Calculated properties

We ran the Hubbard-I limit (on PBEsol, with multiplets scaled to measurement) on YbGa4 [C2/m] and found that its valency of the f-element ion within the Hubbard-I approximation is 2.

We ran the Hubbard-I limit (on PBEsol, with multiplets scaled to measurement) on Ga5 O12 Pr3 [Ia-3d, no. 230] and found that its valency of the f-element ion within the Hubbard-I approximation is 3.

When Nd3HfSb5 [P63/mcm] is calculated with the Hubbard-I limit (on PBEsol, with multiplets scaled to measurement), the valency of the f-element ion within the Hubbard-I approximation is 3 and the Hubbard-I excitation energy for fⁿ → fⁿ⁺¹ + valence-band hole is 2.1 eV.